Simulation summary

Task: estimate the DFT (PBEsol) result for In5Ga2PAs6 [R3m] (+1.5% biaxial strain in the (0001) plane).
Answer: E_strained − E_unstrained 4.303 meV per atom and mean biaxial stress (tension positive) 1.760 GPa

Q: What does RPBE give for Al₂O₃ (aluminum oxide) [#148]?
A: The volume is 9.3 Å³/atom.
Experimentally, Al2O3 (R-3c) has a volume of 8.50 Å³/atom (diffraction).

Task: estimate the DFT (LDA) result for Na₃Sb (sodium antimonide) [#25] (constrained to the Ag₃Sb lattice).
Answer: DOS near E_F (about ±0.2 eV) 0.261 states/eV per atom and average electron speed at the Fermi level 7.440 10⁵ m/s

Q: What does DFT (PBE) give for Ni₂SrGe₂ [#139]?
A: The density is 6.370 g/cm3, the average nearest-neighbor distance ⟨d_NN⟩ is 2.569 Å, the lattice parameter a is 4.199 Å, the length of lattice vector c is 10.36 Å and the average distance from the Sr site to its 16 nearest neighbors is 3.321 Å.
Measurements on it find a = 4.17, c = 10.25 Å.

Task: estimate the optB88-vdW result for SnZrTe₄ [#10].
Answer: formation enthalpy -0.48 eV/atom

Q: What does DFT (r2SCAN) give for InSc₂YN₄ [#160]?
A: The harmonic mean of the directional hole effective masses is 0.433 m0.

Task: estimate the DFT (PBE) result for Zn₃MgO₄ [#215] ([001] axis strained uniaxially by -3%).
Answer: density 4.813 g/cm3, average nearest-neighbor distance ⟨d_NN⟩ 1.989 Å, shortest Zn nearest-neighbour distance 2.004 Å, maximum distance from Zn to its first-shell neighbors 2.004 Å and mean ε_trans 1.276 %

Q: What does DFT (PBE) give for NbTaC₂ [#187]?
A: The DOS near E_F (about ±0.2 eV) is 0.433 states/eV per atom and the average electron speed at the Fermi level is 6.179 10⁵ m/s.